DFT results

Task: estimate the AK13 result for CrGaB₂O₆ [R3̄] (uniaxially strained by +0.75% along [0001]).
Answer: magnetic moment 0.30 μB per atom

Q: What does DFT (PBEsol) give for the uranium tungsten boride UWB₄ [Cmmm] (remark: doubtful)?
A: The magnetic moment is 0.11 μB per atom.

Task: estimate the DFT (PBEsol) result for EuSe2 [Immm].
Answer: magnetic moment 2.00 μB per atom
Experimentally, EuSe2 (tetragonal, I4/mcm) has a saturation moment per atom of 2.333 μB (single crystal, in a saturating field, 2 K, isothermal magnetisation).

Q: What does SCAN give for the magnesium cobalt iron boride MgCoFe₂B [P4/mmm]?
A: The magnetic moment is 1.17 μB per atom.